Calculated properties

cubic neodymium orthoferrite in Pm-3m, #221 (under 5 GPa pressure) was studied in rigid-ion Morse (force field) (remark: not the ground state), where its cell volume per atom equals 11.7 A^3/atom. In the lab, NdFeO3 (Pnma) at ambient pressure shows a volume of 11.82 Å³/atom (293 K, diffraction).

orthorhombic Co3IrSi8 in Cmmm, #65 was studied in SevenNet-l3i5 (machine-learned potential), where its cell volume per atom equals 13.4 A^3/atom.